1. bcc elemental iron, uniaxially strained by -3.6% along [001]: CHGNet 0.3.0 (machine-learned potential) ΔE vs. the undeformed cell 0.545 meV/atom, tension-positive uniaxial stress -0.586 GPa
2. rock-salt AgCl (Fm-3m), at 1 GPa: DFT-PBE V/N 21.7 A^3/atom; vs expt.: AgCl (Fm-3m) at ambient pressure: volume 21.33 Å³/atom (diffraction)